{"formula": "hydroxylated monoclinic ZrO₂(-111) with 4.5 bridging OH nm⁻²", "case": "reaction O-H* + Ru(EtCp)2 → O-Ru(EtCp)* + EtCpH (Ru(EtCp)2 = bis(ethylcyclopentadienyl)ruthenium) at a full inhibitor layer of bis(dimethylamino)dimethylsilane (bound by SiMe2(NMe2)2 + H* → SiC4H12N* + C2H7N; 2.3 per nm²), less one molecule per cell,, 1.33 nm² supercell, gas pressure 10 Pa", "xc": "transition-state theory on optB88-vdW//r²SCAN+rVV10", "remark": "not checked against measurements; with estimated vibrations", "log10 of the net rate per site in s⁻¹, ignoring competing reactions (150 °C)": -17.7, "log10 of the net rate per site in s⁻¹, ignoring competing reactions (250 °C)": -13.7, "log10 of the net rate per site in s⁻¹, ignoring competing reactions (350 °C)": -11.8}
{"formula": "amorphous HfO2 with 6.7 OH per nm²", "case": "reaction MoO2Cl2 → MoO2Cl* + Cl* at a full inhibitor layer of (dimethylamino)trimethylsilane (bound by SiMe3(NMe2) + H* → SiC3H9* + C2H7N; 2.5 per nm²), less one molecule per cell,, 1.19 nm² cell, gas at 10 Pa", "xc": "transition-state theory on HSE06-D3(BJ)//r²SCAN+rVV10", "remark": "not checked against measurements; from a constrained structure, not a true saddle; one patch of a glass that a learned potential made; the product can fall back, so it assumes a further step that takes 1 s; with estimated vibrations", "log10 of the net rate per site in s⁻¹, ignoring competing reactions (250 °C)": 2.3, "log10 of the net rate per site in s⁻¹, ignoring competing reactions (400 °C)": 0.4, "log10 of the net rate per site in s⁻¹, ignoring competing reactions (550 °C)": -2.1}
{"formula": "indium zinc oxide (amorphous, 1 In per 1 Zn)", "case": "In atom (bonded to 6 O at 2.06 to 2.58 Å), melt-quench model no. 3, without defects", "xc": "LAK on r²SCAN geometries", "remark": "such values missed their lab check, which had only other elements; a learned potential made the glass; the sign means little, as η is near 1", "quadrupole coupling C_Q of ¹¹⁵In [MHz]": 264}
{"formula": "NiSi", "sg": "Pnma", "case": "Mg migration by the vacancy mechanism, on Si's site, paired with a vacancy of Si, axes b < a < c, rich limits set by the pure elements or spontaneous vacancies, ignoring other compounds", "xc": "r2SCAN", "remark": "this method missed its lab check; an upper bound; diffusion in real samples may be far faster", "activation energy of diffusion with equilibrium vacancies (Ni-rich) [eV]": 2.16, "activation energy of diffusion with equilibrium vacancies (Si-rich) [eV]": 3.11}
{"formula": "interstitial O₂ in an amorphous In–Ga–Zn oxide with atomic ratio In:Ga:Zn = 5:1:3", "case": "mean over sites beside voids", "xc": "r2SCAN", "remark": "a learned potential made the glass; not checked against measurements, and a related check on crystals missed", "transition level below conduction band (0/-1) [eV]": 0.27, "transition level below conduction band (-1/-2) [eV]": -0.05}
{"formula": "the gas-phase protolysis Ir(acac)(CO)2 + HN(CH3)2 → Ir(N(CH3)2)(CO)2 + Hacac", "case": "Hacac: acetylacetone (enol), acac: acetylacetonate", "xc": "ωB97X-D3(BJ)", "Ir-N distance (new bond in the first product) [Å]": 1.91, "Ir-N Mayer bond order (new bond in the first product)": 1.10, "Hirshfeld charge on the Ir in the first product [e]": 0.06, "H-O distance (new bond in the second product) [Å]": 1.01, "H-O Mayer bond order (new bond in the second product)": 0.86}
{"formula": "4H-SiC", "sg": "P63mc", "case": "F on C's site, on the hexagonal site of C, net spin 1 μB at charge 0 and 0 μB at charge -1, in a metastable form at charge 0", "xc": "r2SCAN", "remark": "such values missed their lab check", "emission width at 0 K (hole capture at charge -1) [eV]": 0.45}
{"formula": "α-cristobalite SiO₂(101) with 4.9 Q3 silanols (single Si-OH) per nm²", "case": "reaction O-SiMe3* + BCl3 → O-BCl2* + SiMe3Cl (inhibitor's displacement; following O-H* + SiMe3(NMe2) → O-SiMe3* + HNMe2; the grafted Si is bonded to one O of the surface), periodic surface cell, 1.63 nm²", "xc": "transition-state theory on r²SCAN+rVV10", "remark": "not checked against measurements", "log10 of the rate constant of crossing the barrier in s⁻¹ (from the adsorbed state, 300 °C)": -4.5, "log10 of the rate constant of crossing the barrier in s⁻¹ (from the adsorbed state, 400 °C)": -2.2}
{"formula": "bulk ZrF₄ crystal", "sg": "C2/c", "case": "etch reaction ZrF4(s) + 4 CH3OH(g) → Zr(OCH3)4(g) + 4 HF(g)", "xc": "r²SCAN+rVV10", "overall reaction energy per atom removed [eV]": 4.53}
{"formula": "gas-phase dissociation MoCp2Cl2⁻ (in loosely held pieces) → MoCpCl2⁻ + Cp", "xc": "ωB97M-V//ωB97X-D3(BJ)", "remark": "not checked against measurements", "dissociation energy at 0 K [eV]": 2.48}
{"formula": "[Zn(NH₂OH)(H₂O)₅]²⁺(aq) + NH₂OH(aq) ⇌ [Zn(NH₂OH)₂(H₂O)₄]²⁺(aq) + H₂O", "case": "ligand, in any protonation state: hydroxylamine", "xc": "r²SCAN-D4/SMD//B3LYP-D4 with no outer waters", "remark": "the same calculation in ωB97M-V/SMD missed its lab check; the method's mean absolute error on like measurements is 8.8 log units; a structure keeps a stray imaginary mode", "log10 of the binding constant at 25 °C": 3.0}
{"formula": "interstitial W inside the layer in free-standing monolayer WSSe (Janus 2H)", "xc": "HSE06", "remark": "the same atoms are lower as another defect; not checked against measurements", "formation energy when neutral (from bcc W) [eV]": 6.06}
{"formula": "amorphous multicomponent oxide with In, Ga and Zn cations in a mole ratio of 1:2:1", "case": "Ga atom (bonded to 5 O; 3.81 Å from the defect) at interstitial H (charge -1; as H on metal; nearest metals Ga at 1.6 Å, Zn at 2.1 Å, Ga at 2.7 Å, Ga at 3.1 Å and Ga at 3.2 Å)", "xc": "r2SCAN", "remark": "such values missed their lab check; a learned potential made the glass; usually not the lowest form at this charge; includes a lasting rearrangement of the glass", "quadrupole coupling C_Q of ⁷¹Ga [MHz]": -8.9, "field-gradient asymmetry η": 0.62}
{"formula": "surface of amorphous Al₂O₃, initially clean, with HF adsorbed at an areal density of 7.2 nm⁻²", "case": "1.11 nm^2 surface supercell", "xc": "r²SCAN+rVV10", "remark": "a rebuilt layer, which a real surface needn't reach; from a provisional projection; one patch of a glass that a learned potential made", "mean H-O ICOHP (added H bonded to 1 O) [eV]": -9.24, "mean H-O bond order ICOBI (added H bonded to 1 O)": 0.76}
{"formula": "scandium trialuminide", "sg": "Pm-3m, cubic", "case": "freestanding [110]-oriented nanowire, 0.78 nm in diameter,, wire stoichiometry Al₁₂Sc₄, 16 atoms in the 1D unit cell, temperature 300 K, axial current flow", "xc": "RPBE on rescaled r²SCAN geometries", "remark": "not checked against measurements; functionals differ widely on its moments; its moments gain little, and may vanish with more k-points", "ballistic conductance (Fermi level shifted by -0.2 eV) [G₀]": 3.16, "ballistic conductance (Fermi level shifted by -0.1 eV) [G₀]": 3.36, "ballistic conductance (Fermi level shifted by +0.1 eV) [G₀]": 4.99, "ballistic conductance (Fermi level shifted by +0.2 eV) [G₀]": 5.01}
{"formula": "ZrCu₂Zn", "sg": "Fm-3m, cubic", "xc": "PBEsol", "lattice constant a [Å]": 6.123, "experiment": "a = 6.18 Å (diffraction)"}